compound	space group	system	method	result	lab value
fcc Ca	Fm-3m	-	GGA-PBE	lattice constant a 5.527 Å; density 1.577 g/cm³; mean distance to the nearest neighbour 3.908 Å; shortest distance between two atoms 3.908 Å	a = 5.56 Å (fcc, X-ray diffraction), density = 1.55 g/cm³ (fc cubic, 293 K)
AgTlSe	Pnma	-	GGA-PBE	lattice constant a 8.471 Å; lattice constant b 4.695 Å; lattice constant c 7.661 Å	a = 7.476, b = 4.638, c = 8.69 Å (on the paper's own axes)
TiTaSi4	No. 5	Sn_Ta center, 1 in 5	GGA-PBEsol	lattice constant a 3.569 Å; lattice constant b 13.83 Å; lattice constant c 3.588 Å; mean distance from the doped site to its 10 nearest neighbours 2.805 Å; change in volume per atom 3.447 %	-
GeSi3	No. 160	As_Ge center, under +4.5% of biaxial strain in the (0001) plane ({111} on the underlying cubic axes), 25% As	GGA-PBE	lattice constant a 4.096 Å; lattice constant c 18.70 Å; mean distance from the doped site to its 4 nearest neighbours 2.520 Å; change in volume per atom -0.993 %	-
Rb2Pd3Se4	No. 70	-	r2SCAN meta-GGA	lattice constant a 6.402 Å; lattice constant b 11.17 Å; lattice constant c 27.60 Å	a = 11.076 Å (Guinier X-ray powder diffraction, on the paper's own axes)
NbOCl3	P-421m	N substituting for O, 25% N	r2SCAN+D3(BJ)	lattice constant a 10.89 Å; lattice constant c 3.864 Å; mean distance from the doped site to its nearest neighbour 1.973 Å; change in volume per atom 0.084 %	-
Y6ScAlN8	C2/m	C substituting for N (site 3 of 4), 12.5% C	GGA-PBEsol	lattice constant a 21.95 Å; lattice constant b 3.337 Å; lattice constant c 5.940 Å; mean distance from the doped site to its 6 nearest neighbours 2.386 Å; change in volume per atom 2.186 %	-
Ba4Nb2O9	No. 176	Hf_Nb center, 1 in 4	GGA-PBEsol	lattice constant a 6.093 Å; lattice constant c 16.57 Å; mean distance from the doped site to its 3 nearest neighbours 1.985 Å; change in volume per atom 1.071 %	-